| formula | symmetry | case | expt. | method | remark | result |
|---|---|---|---|---|---|---|
| Pd₅Pt₃Si₄ | I-42m | - | - | r²SCAN | - | formation energy -0.7 eV per atom |
| Ag₂Sn | C2/c | - | - | SOGGA11 | - | density of states within about 0.2 eV of the Fermi energy 0.278 states/eV per atom |
| L21 MnRh₂Al | - | - | - | optB88-vdW | - | density of states within about 0.2 eV of the Fermi energy 0.634 states/eV per atom; Fermi velocity averaged over the Fermi surface 2.166 10⁵ m/s; spin polarization around the Fermi energy 80.13 %; max. atomic spin moment m_s 3.368 Bohr magnetons |
| PtMn | P4/mmm | - | - | PBEsol+DMFT | - | highest long-lived on-site d-electron moment in the paramagnetic (PM) phase 3.937 Bohr magnetons; max. d-shell μ_inst 4.040 Bohr magnetons |
| Cs2LiAlF6 | P-3m1 | on the lattice of Cs2LiRhF6 | - | r²SCAN | - | ⟨d_NN⟩ 2.106 angstrom; avg. NN distance at the Al site (6 neighbors) 1.820 angstrom |
| TaMoZn4 | F-43m | on the lattice of ZrMoZn4 | - | HSE | - | density of states within about 0.2 eV of the Fermi energy 0.291 states/eV per atom |
| NaRbBi₂Te₄ | C2 | - | - | PBEsol+D3(BJ) | - | calculated band gap 0.3 eV |
| ZrPtZn | P-62m | on the lattice of ZrPtAl | - | r²SCAN | doubtful: it relaxed to a cell whose proportions differ from the given one's by over 8% | density of states within about 0.2 eV of the Fermi energy 0.750 states/eV per atom |
| AuAgTe4 | P2/c | - | band gap = 0 eV (metallic, no gap) | vdW-DF3-opt2 | - | calculated band gap 0.0 eV |
| K₂CdSnS₄ | C2 | - | - | TASK | - | hole effective mass (harmonic mean over directions) 1.325 m0 |
| ScGeS | P4/nmm | - | - | GGA-PBEsol | - | phonon resistivity ρ_ph perpendicular to c at T = 300 K 14.84 μΩ·cm; c-axis electron-phonon resistivity at 300 K 212.7 μΩ·cm; e-ph coupling constant 0.670; electron mean free path (EMFP) at 300 K 6.579 nm |
| Ga6AlSb7 | R3m | - | - | LDA | - | volume per atom 28 Å³/atom |